Calculated properties

compound & symmetry & method & volume [A^3/atom] & measured \\
\hline
Co1 Mo1 Ti2 & #123 & r²SCAN & 14.5 & - \\
Sr6PuO8 & Fm-3m & r²SCAN & 18.0 & - \\
Au1 Rh4 Ti3 & #123 & r²SCAN & 14.9 & - \\
Bi4 Se1 Y5 & #87 & r2SCAN+rVV10 & 29.7 & - \\
Ba2CuPoO6 & Fm-3m & r²SCAN & 14.1 & - \\
As3 Ge1 Te3 Y8 & #166 & r2SCAN+rVV10 & 27.9 & - \\
BiP & C2/m & r2SCAN+rVV10 & 28.1 & - \\
Au4 Mn1 Pd7 & #2 & r²SCAN & 15.8 & - \\
Ga1 Pt1 Rh4 & #65 & r²SCAN & 14.0 & - \\
Li2 Np1 S4 Y1 & #10 & r²SCAN & 21.1 & - \\
Li1 Nd5 S8 & #82 & r²SCAN & 22.4 & - \\
S2 Sc6 Se3 Si1 & #12 & r²SCAN & 19.6 & - \\
Ir1 Ni1 O4 & #109 & r2SCAN+U & 10.1 & - \\
K2 O5 Pu1 Rb1 & #71 & r²SCAN & 18.4 & - \\
ordered Na0.5Li0.5CuCl2 & #121 & r²SCAN & 21.5 & - \\
La3Cu2 & I4/mmm & r²SCAN & 27.0 & - \\
C30H44P2PtS2 & #2 & r2SCAN+rVV10 & 9.3 & - \\
N4 Sc2 Y1 Zr1 & #160 & r²SCAN & 12.3 & - \\
O1 Si10 Sr10 & #71 & r²SCAN & 26.5 & - \\
scandium vanadate & #12 & r²SCAN & 12.7 & ScVO4 (I41/amd): volume 11.79 Å³/atom (296 K, diffraction) \\
Cu1 Pd4 Sc5 & #123 & r²SCAN & 17.7 & - \\
Cu2 O4 Sb2 Se2 Sr1 & #139 & r2SCAN+rVV10 & 16.9 & - \\
CuCo2S4 & Fd-3m & r²SCAN & 15.0 & volume 15.14 Å³/atom (diffraction) \\
Ba3 Nb2 O9 Sr1 & #194 & r²SCAN & 16.6 & volume 16.33 Å³/atom (diffraction) \\
Sn1 Ta2 & #139 & r²SCAN & 19.0 & - \\
ordered Ba0.5Sr1.5PdO2F2 & #99 & r²SCAN & 15.5 & - \\
Au1 Ca4 Rh1 & #15 & r²SCAN & 28.3 & - \\
ScMgSb & P4/nmm & r²SCAN & 23.9 & - \\
La2Ni2Sn3 & Cmcm & r²SCAN & 23.4 & - \\
C9H16CuN2O7 & #2 & r2SCAN+rVV10 & 8.8 & - \\
Ga4 La1 Pd1 & #63 & r²SCAN & 19.3 & - \\
Ba2 Cu3 F1 O6 Y1 & #47 & r²SCAN & 13.7 & - \\